{"formula": "Y₃Fe₂Si₃", "sg": "#63", "xc": "DFT (r2SCAN)", "modulus of rigidity (G) [GPa]": 69, "tensile modulus [GPa]": 165}
{"formula": "LaFe2H6", "sg": "P6/mmm", "xc": "DFT (r2SCAN)", "modulus of rigidity (G) [GPa]": 61, "tensile modulus [GPa]": 151}
{"formula": "Sc3CO2", "sg": "C2/m", "xc": "DFT (r2SCAN)", "modulus of rigidity (G) [GPa]": 133, "tensile modulus [GPa]": 321}
{"formula": "Ti₄Cd₃", "sg": "#139", "xc": "DFT (r2SCAN)", "modulus of rigidity (G) [GPa]": 28, "tensile modulus [GPa]": 76}
{"formula": "AcFe₂H₆", "sg": "#191", "xc": "DFT (r2SCAN)", "modulus of rigidity (G) [GPa]": 59, "tensile modulus [GPa]": 147}
{"formula": "LaBi₃S₆", "sg": "#11", "xc": "r2SCAN+rVV10", "modulus of rigidity (G) [GPa]": 20, "tensile modulus [GPa]": 53}
{"formula": "švenekite (calcium dihydrogen arsenate)", "xc": "DFT (r2SCAN)", "modulus of rigidity (G) [GPa]": 25, "tensile modulus [GPa]": 64}
{"formula": "CaCTeO5", "sg": "Pbca", "xc": "DFT (r2SCAN)", "modulus of rigidity (G) [GPa]": 33, "tensile modulus [GPa]": 83}
{"formula": "CaCu₃Ti₄O₁₂ (calcium copper titanate)", "sg": "#204", "experiment": "Young's modulus 256 GPa (powder, instrumented indentation)", "xc": "DFT (r2SCAN)", "modulus of rigidity (G) [GPa]": 123, "tensile modulus [GPa]": 312}
{"formula": "MnNi6Al", "sg": "P4/mmm", "xc": "DFT (r2SCAN)", "modulus of rigidity (G) [GPa]": 98, "tensile modulus [GPa]": 250}
{"formula": "Ti3Zn2Al2", "sg": "Cmmm", "xc": "DFT-PBEsol", "modulus of rigidity (G) [GPa]": 73, "tensile modulus [GPa]": 183}
{"formula": "Zn4Se3S", "sg": "I-42m", "xc": "DFT (r2SCAN)", "modulus of rigidity (G) [GPa]": 31, "tensile modulus [GPa]": 82}
{"formula": "α-dicalcium silicate", "sg": "#164", "experiment": "Ca2SiO4 (phase not stated): Young's modulus 140 GPa", "xc": "DFT (r2SCAN)", "modulus of rigidity (G) [GPa]": 48, "tensile modulus [GPa]": 122}
{"formula": "LaMoO₄", "sg": "#15", "xc": "r2SCAN+U", "modulus of rigidity (G) [GPa]": 55, "tensile modulus [GPa]": 144}
{"formula": "Gd3Ni7B2", "sg": "P63/mmc", "xc": "DFT (r2SCAN)", "modulus of rigidity (G) [GPa]": 70, "tensile modulus [GPa]": 180}
{"formula": "Zn₂PN₃", "sg": "#36", "xc": "r2SCAN+rVV10", "modulus of rigidity (G) [GPa]": 104, "tensile modulus [GPa]": 266}
{"formula": "ZrSnF₆", "sg": "#13", "xc": "r2SCAN+rVV10", "modulus of rigidity (G) [GPa]": 27, "tensile modulus [GPa]": 69}
{"formula": "NaIO₃ (sodium iodate)", "sg": "#62", "xc": "DFT (r2SCAN)", "modulus of rigidity (G) [GPa]": 21, "tensile modulus [GPa]": 52}
{"formula": "ordered K₀.₅Li₀.₅MnSi₂O₆", "sg": "#12", "xc": "r2SCAN+U", "modulus of rigidity (G) [GPa]": 31, "tensile modulus [GPa]": 82}
{"formula": "Fe₅Ga₃", "sg": "#65", "xc": "DFT (r2SCAN)", "modulus of rigidity (G) [GPa]": 51, "tensile modulus [GPa]": 138}
{"formula": "Y₃InN₂", "sg": "#194", "xc": "DFT (r2SCAN)", "modulus of rigidity (G) [GPa]": 70, "tensile modulus [GPa]": 173}
{"formula": "YMnFeO5", "sg": "Pbam", "xc": "r2SCAN+U", "modulus of rigidity (G) [GPa]": 87, "tensile modulus [GPa]": 226}
{"formula": "bayerite Al(OH)3", "sg": "P21/c", "xc": "r2SCAN+rVV10", "modulus of rigidity (G) [GPa]": 27, "tensile modulus [GPa]": 71}
{"formula": "In₂AlAsS₃", "sg": "#8", "xc": "r2SCAN+rVV10", "modulus of rigidity (G) [GPa]": 17, "tensile modulus [GPa]": 45}